Simulation summary

monoclinic BiC₃N₆Y (Cm, No. 8)
functional: HSE06
computed min. direct gap: 3.181 eV
median of the optical transition energies: 6.420 eV

NiZrO3 (R-3)
functional: TM
computed min. direct gap: 2.178 eV

monoclinic Pb₇Se₄SnTe₄ (Pm, No. 6), -1.6% equibiaxial strain in (010)
functional: HSE06
computed min. direct gap: 0.616 eV

ZnZrN2 (I41/amd)
functional: HSEsol
computed min. direct gap: 2.442 eV

triclinic C₁₇H₁₅NO₄ (P1, No. 1)
functional: HSE06+D3
computed min. direct gap: 3.647 eV

C10H10I4N2Pt (C2/m)
functional: evGW0@r²SCAN
computed min. direct gap: 2.396 eV

trigonal Cd₂SeTe₅Zn₄ (P3m1, No. 156)
functional: HSE12s
computed min. direct gap: 1.285 eV

trigonal CaO₈STeZn (P3m1, No. 156)
functional: HSE06
computed min. direct gap: 4.294 eV

monoclinic AgCNS, under biaxial strain of -1.5% in the (100) plane, other dimensions fixed
functional: LC-ωPBE
computed min. direct gap: 8.802 eV

monoclinic In₂STe₂ (C2/m, No. 12)
functional: HSE06+D3(BJ)
computed min. direct gap: 2.090 eV

chalcopyrite P₂SiZn, -0.8% equibiaxial strain in (001)
functional: r²SCAN50
computed min. direct gap: 4.205 eV
measured: unstrained P2SiZn (I-42d): smallest direct gap 3.03 eV (80 K, thermoreflection)

monoclinic CCuNO (P2₁/m, No. 11), under biaxial strain of +1.5% in the (001) plane, other dimensions fixed
functional: HSE06+D3
computed min. direct gap: 4.668 eV
direction-averaged hole mass mh (harmonic mean): 1.781 m₀
strain-induced change in total energy: 0.196 meV/atom
average in-plane stress (tensile positive): 0.385 GPa

monoclinic LiLuNaS₄Sb (P2/m, No. 10)
functional: r2SCAN
computed min. direct gap: 2.051 eV

cubic Al₂RuTi (F4̄3m, No. 216), under biaxial strain of +2.25% in the (111) plane, other dimensions fixed
functional: GW (G₀W₀@HSE06)
computed min. direct gap: 0.554 eV

CS14 (R-3m)
functional: evGW0@r²SCAN
computed min. direct gap: 4.828 eV

orthorhombic I₂Yb (Pnnm, No. 58), +3.6% shear deformation between [001] and [100]
functional: r2SCAN
remark: doubtful: two programs disagree under PBEsol; 4f levels left out
computed min. direct gap: 4.071 eV

rhombohedral Fr₄MgP₂ (R3̄m, No. 166)
functional: HSE06
computed min. direct gap: 1.011 eV
direction-averaged hole mass mh (harmonic mean): 1.281 m₀

orthorhombic ClF₃Sn (Cmcm, No. 63), 4 GPa
functional: PBE0
computed min. direct gap: 4.632 eV

monoclinic Br₂IPb (C2/m, No. 12)
functional: HSE06+D3
computed min. direct gap: 1.671 eV

orthorhombic Lu₂O₃ (Cmcm, No. 63), -3% equibiaxial strain in (010)
functional: TASK
computed min. direct gap: 3.710 eV
measured: unstrained Lu2O3 (cubic, Ia-3): band gap 5.8 eV

orthorhombic In₂Se₅Sr₂ (Ima2, No. 46)
functional: mBEEF
computed min. direct gap: 0.483 eV

2H-WS2 (P63/mmc), +3.6% shear strain between [1-100] and [0001]
functional: LDA+SOC
computed min. direct gap: 1.654 eV
measured: unstrained WS2 (P63/mmc): smallest direct gap 1.98 eV (300 K, A exciton transition energy, exciton binding not added)

δ-O₃U
functional: DD-r²SCANH
computed min. direct gap: 3.804 eV
measured: O3U (P21): band gap 2.17 eV (experimental value quoted from Idriss)

tetragonal Hg₂Se₄Si (I4̄2m, No. 121), lattice fixed to that of Hg₂SiS₄
functional: r²SCAN+D4
computed min. direct gap: 1.306 eV

tetragonal CaO₃Ti perovskite
functional: HSE06
computed min. direct gap: 3.855 eV
direction-averaged hole mass mh (harmonic mean): 1.728 m₀
measured: CaO3Ti (orthorhombic perovskite, Pnma): smallest direct gap 3.5 eV (Gamma-Gamma, approximate)

trigonal AlBa₂GaH₂Sn₂ (P3m1, No. 156)
functional: DSH
computed min. direct gap: 1.048 eV

tetragonal AlSe (I4/mmm, No. 139), lattice fixed to that of InSe
functional: HSE06
computed min. direct gap: 1.145 eV

B3P2As (Pmm2), at 8 GPa
functional: GFN1-xTB (tight binding)
computed min. direct gap: 1.728 eV

monoclinic Br₄C₆O₆Ru₂ (C2/m, No. 12), +1.2% shear deformation between [100] and [010]
functional: r²SCAN0+SOC
computed min. direct gap: 4.499 eV

C7H6P2 (P21)
functional: HSE06+D3
computed min. direct gap: 3.245 eV

triclinic Os₂SSb₂Te (P1̄, No. 2), -3.6% strain applied along the [010] axis
functional: HSE06
computed min. direct gap: 1.365 eV

monoclinic IPbSbSe₂ (C2/m, No. 12), 4.5 GPa
functional: PBEsol
computed min. direct gap: 0.827 eV